Hf₂OsZn [Fm3̄m] was studied in r2SCAN, where its bulk modulus equals 176 GPa.

V₅B₆ [Cmmm] was studied in r2SCAN, where its bulk modulus equals 292 GPa.

Within r2SCAN, B1 ZrN is found to have a bulk modulus of 264 GPa. In the lab, ZrN (Fm-3m) shows a bulk modulus of 248 GPa.

Ba₆Y₂Ti₄O₁₇ [P6₃/mmc] was studied in r2SCAN, where its bulk modulus equals 112 GPa.

LiTa₄N₃ [R3̄m] was studied in r2SCAN, where its bulk modulus equals 192 GPa.

Y2BiInTa2O12 [P2/c] was studied in r2SCAN, where its bulk modulus equals 122 GPa.

LiTa₆C₆F₂ [P4̄m2] was studied in PBEsol, where its bulk modulus equals 214 GPa.

Within r2SCAN, YCuIn [P6̄2m] is found to have a bulk modulus of 83 GPa.

Within r2SCAN, Ti₄Ta₉V₅Ge₆C₁₂ [P3m1] is found to have a bulk modulus of 217 GPa.

WC [R3m] was studied in r2SCAN, where its bulk modulus equals 400 GPa. Experiment gives WC (P-6m2) a bulk modulus of 383.8 GPa (polycrystal, ultrasonic velocities to 14 GPa).

Nb₃MoB₈ [P6/mmm] was studied in r2SCAN, where its bulk modulus equals 302 GPa.

BiScHf₂O₈ [P2] was studied in PBEsol, where its bulk modulus equals 155 GPa.